{"formula": "PtSnS2Te2", "sg": "No. 44", "case": "uniaxial strain ∥ [010]: -1%", "xc": "PET-OMAD-S (machine-learned potential)", "cell volume per atom [Å^3/atom]": 25.3}
{"formula": "alpha-Zn3P2", "sg": "No. 137", "case": "uniaxial strain ∥ [001]: -1.2%", "xc": "PET-OMat-S+D3(BJ) (machine-learned potential)", "cell volume per atom [Å^3/atom]": 17.9, "measured": "unstrained Zn3P2 (P42/nmc): volume 18.59 Å³/atom (diffraction)"}
{"formula": "Mo3WSe3Te5", "sg": "No. 156", "case": "(0001) plane strained biaxially by +1.5%", "xc": "rev-vdW-DF2", "cell volume per atom [Å^3/atom]": 24.0}
{"formula": "In5N2Sb3", "sg": "No. 44", "xc": "PET-OMat-S (machine-learned potential)", "cell volume per atom [Å^3/atom]": 24.3}
{"formula": "Tl2Te5", "sg": "No. 15", "xc": "rVV10", "cell volume per atom [Å^3/atom]": 36.7}
{"formula": "Al4Co5Ta", "sg": "No. 123", "xc": "PBEsol", "cell volume per atom [Å^3/atom]": 11.7}
{"formula": "monoclinic CBr4", "sg": "No. 15", "xc": "rVV10", "cell volume per atom [Å^3/atom]": 28.9, "measured": "volume 31.88 Å³/atom (diffraction)"}
{"formula": "BaSi2", "sg": "P4332", "case": "-1.2% biaxial strain in the (001) plane", "xc": "HSE06", "cell volume per atom [Å^3/atom]": 24.8, "measured": "unstrained BaSi2 (P-3m1): volume 25.20 Å³/atom (diffraction)"}
{"formula": "Al2Fe3Si", "sg": "No. 164", "case": "(0001) plane strained biaxially by +2%", "xc": "r2SCAN", "remark": "doubtful", "cell volume per atom [Å^3/atom]": 11.4}
{"formula": "AlLu4Mg3", "sg": "No. 123", "case": "(001) plane strained biaxially by +1.2%", "xc": "PBEsol", "cell volume per atom [Å^3/atom]": 24.0}
{"formula": "MoTaS4", "sg": "P-6m2", "case": "-0.5% uniaxial strain along [0001]", "xc": "r2SCAN+rVV10", "cell volume per atom [Å^3/atom]": 18.7}
{"formula": "Ba3SiCl2", "sg": "No. 71", "xc": "r2SCAN", "cell volume per atom [Å^3/atom]": 36.4}
{"formula": "CoIrMo", "sg": "No. 11", "xc": "r2SCAN+rVV10", "cell volume per atom [Å^3/atom]": 13.1}
{"formula": "BaCr2O5", "sg": "Pmmn", "case": "+3% uniaxial strain along [001]", "xc": "PBEsol", "cell volume per atom [Å^3/atom]": 14.0}
{"formula": "Ga3In5Se7S", "sg": "No. 156", "case": "(0001) plane strained biaxially by +1.6%", "xc": "HSE06+D3", "cell volume per atom [Å^3/atom]": 28.4}
{"formula": "Ga3SiCP2N", "sg": "No. 6", "xc": "MACE-MPA-0 (machine-learned potential)", "cell volume per atom [Å^3/atom]": 15.1}